Benchmark for CuSnF6 (R-3)

### Lattice constant a
| source | value | notes |
|---|---|---|
| DFT-PBE | 5.356 Å | calculated |
| DFT-PBEsol | 5.174 Å | calculated |
| expt. | 5.13 Å | diffraction |

### Lattice constant c
| source | value | notes |
|---|---|---|
| DFT-PBE | 13.99 Å | calculated |
| DFT-PBEsol | 13.86 Å | calculated |
| expt. | 13.82 Å | diffraction |

### Volume
| source | value | notes |
|---|---|---|
| CHGNet 0.3.0 (machine-learned potential) | 13.93 Å³/atom | calculated |
| SevenNet-l3i5 (machine-learned potential) | 14.12 Å³/atom | calculated |
| revPBE | 14.63 Å³/atom | calculated |
| PET-OMat-S (machine-learned potential) | 14.01 Å³/atom | calculated |
| DFT-PBEsol | 13.4 Å³/atom | calculated |
| DFT-PBE | 14.48 Å³/atom | calculated |
| expt. | 13.12 Å³/atom | diffraction |